First-principles data

[GW (G₀W₀@PBE)] orthorhombic Al2AsSb (Pmn2_1): theoretical bandgap energy = 1.31 eV
[PBE+SOC] trigonal B3PSb2 (P3m1), (0001) biaxial strain, ε = -1%: theoretical bandgap energy = 0.30 eV
[PBE] tetragonal TaTiC2 (P4/mmm), under 5 GPa pressure: theoretical bandgap energy = 0.00 eV
[HSE06@PBE] tetragonal MgPbO2 (P4mm): theoretical bandgap energy = 2.85 eV
[PBE] B4PN3 (P-43m): theoretical bandgap energy = 1.71 eV
[PBEsol] trigonal GaTaCGe (P3m1), (0001) biaxial strain, ε = +2%: theoretical bandgap energy = 0.00 eV
[HSE06] cuprite (Cu2O), +1.5% strain applied along the [111] axis: theoretical bandgap energy = 2.04 eV [measured: unstrained Cu2O (cuprite, Pn-3m): band gap 2.1 eV]
[vdW-DF-C09] Ga4Al2P5Sb (Cm), +1.6% biaxial strain in the (010) plane: theoretical bandgap energy = 0.45 eV
[HSEsol] rhombohedral Ga4Al3P7 (R3m): theoretical bandgap energy = 2.10 eV
[PBE0@PBE] Al2InGaTeSe3, 2D slab, +2% in-plane biaxial strain: theoretical bandgap energy = 3.19 eV
[GW (G₀W₀@LDA)] α-CsCl, (001)-plane biaxial strain: +1.5%, cell clamped out of plane: theoretical bandgap energy = 7.68 eV [measured: unstrained CsCl (Pm-3m): band gap 8.3 eV]
[PBEsol] omeiite (OsAs2), (010) biaxial strain, ε = +0.5%: theoretical bandgap energy = 0.62 eV [measured: OsAs2 (Pnnm): optical gap 0.9 eV (at 300 K, by optical reflection, on a polycrystal)]
[AM05] Sr2H2ClBr (P4mm), +4.5% shear strain between [110] and [001]: theoretical bandgap energy = 3.82 eV
[GW (G₀W₀@PBE)] cubic BaTiO3 (Pm-3m), -1% uniaxial strain along [111]: theoretical bandgap energy = 2.89 eV [measured: unstrained BaTiO3 (Pm-3m): band gap 3.41 eV (thermal gap from high-temperature equilibrium conductivity (above 600 C), conductivity minimum vs PO2)]
[PBEsol] trigonal NaCoO2 (P-3m1) (remark: doubtful): theoretical bandgap energy = 0.88 eV
[HSE06] tetragonal ScSi2TaO8 (I-4m2), +1% strain applied along the [001] axis: theoretical bandgap energy = 5.16 eV